DFT results

According to DFT (PBE), A15 vanadium-gallium has a length of lattice vector a of 4.798 angstrom, a ρ of 6.691 g/cc, a nearest-neighbor distance averaged over all atoms of 2.470 angstrom and an average bond length from V to its 14 closest atoms of 2.788 angstrom. As measured, V3Ga (Pm-3n) has a = 4.817 Å (A15) and a density of 6.64 g/cm³ (x-ray lattice parameters).
At the DFT-LDA level, the Br_S (q = 0) defect (6-fold site) in Mo2SBr2 (Cmcm, #63) (30-atom cell, chemical potentials of the pure elements) (remark: doubtful: it includes the strain energy of another functional's geometry) shows a formation energy of 2.62 eV.
According to DFT (PBE), the Vac_P (q = 0) defect in cubic aluminum phosphide (54-atom host supercell) has a calculated width of the largest electronic gap close to E_F of 1.126 eV and a calculated E_gap (HOMO-LUMO) of 0.000 eV. In the lab, undoped AlP (F-43m) shows a band gap of 2.45 eV (300 K, indirect absorption edge).
At the DFT (PBEsol) level, the ordered FeSe0.5Te0.5 (100) surface (Pmmn, #59) (5.8-Å-thick slab) shows a vacuum work function of 4.65 eV.